Computed values

According to GGA-PBEsol, BaHgO2 (No. 166) ((0001) in-plane biaxial strain of -1%) has a volume per atom of 23.1 Å³/atom. In the lab, unstrained BaHgO2 (P6322) shows a volume of 20.59 Å³/atom (diffraction). At the r2SCAN meta-GGA level, GaIn2 (No. 225) shows a volume per atom of 25.4 Å³/atom.